Simulation summary

[vdW-DF2] rock-salt europium sulfide: longitudinal sound velocity = 4.13 km/s, shear wave velocity = 2.51 km/s, characteristic Debye temperature Θ = 271 K [experiment: Debye temperature = 276 K (NaCl type, from elastic constants)]
[BEEF-vdW] LaTi2Al20 (No. 227): longitudinal sound velocity = 7.31 km/s, shear wave velocity = 4.45 km/s, characteristic Debye temperature Θ = 565 K
[GGA-PBE] rhombohedral LaAlO3 (R-3c): elastic stiffness coefficient c33 = 355 GPa, elastic stiffness coefficient c44 = 107 GPa, elastic stiffness coefficient c66 = 94.9 GPa [experiment: C33 = 411 GPa (Brillouin scattering and ultrasound), C44 = 121 GPa (Brillouin scattering and ultrasound), C66 = 93 GPa (Brillouin scattering and ultrasound)]
[r²SCAN] Na2Ti6O13 (C2/m): atomisation energy per atom = 6.35 eV atom⁻¹
[GGA-PBEsol] cubic indium oxide: atomic volume = 13.1 Å³/atom [experiment: volume = 12.94 Å³/atom (diffraction)]
[PBE0] spinel CuV2S4: net magnetic moment μ = 0.44 Bohr magnetons per atom
[HISS] perite (PbBiO2Cl), on the r2SCAN structure: computed band gap = 3.55 eV [experiment: optical gap = 2.45 eV (at an unstated temperature, by diffuse reflectance, on a powder)]
[r²SCAN+D4] delafossite cuprous ferrite (No. 166): lattice parameter a = 3.018 angstrom, lattice constant c = 17.065 angstrom [experiment: a = 3.02, c = 17.1 Å (delafossite, X-ray diffraction)]
[RPBE] Ni2HfGa (Fm-3m): formation energy from the elements = -0.52 eV atom⁻¹
[PET-MAD (a learned potential that was trained on r²SCAN), at its own relaxed structure and not DFT's] L12 ThRh3: formation energy from the elements = -0.78 eV atom⁻¹ [experiment: formation enthalpy = -241 kJ/mol (high-temperature direct synthesis calorimetry)]
[GGA-PBE] CoB (Pnma): lattice parameter a = 5.162 angstrom, lattice constant c = 3.915 angstrom [experiment: a = 5.25, b = 3.042, c = 3.956 Å (powder X-ray diffraction, on the paper's own axes)]
[PET-OMATPES (a learned potential that was trained on r²SCAN), at its own relaxed structure and not DFT's] ilmenite iron(II) titanate (No. 148): formation energy from the elements = -2.51 eV atom⁻¹ [experiment: formation enthalpy = -295.6 kcal/mol (ilmenite, 298 K)]